Simulation summary

At the DFT (r2SCAN) level, the aluminum nitride AlN in #216 (-1.5% uniaxial strain along [111]) shows a calculated minimum direct band gap of 4.885 eV. In the lab, AlN (F-43m) shows a smallest direct gap of 5.93 eV (film, spectroscopic ellipsometry).
According to PBEsol+D3, In3Al3P5Bi in Cm has a calculated minimum direct band gap of 0.398 eV.
According to vdW-DF2, the silver aluminum gallium oxide Ag3AlGa2O6 in #12 has a ΔEf of -1.6 eV/atom.
According to MACE-MPA-0 (machine-learned potential), intermetallic VTa3 in #123 has a ΔEf of 0.0 eV/atom.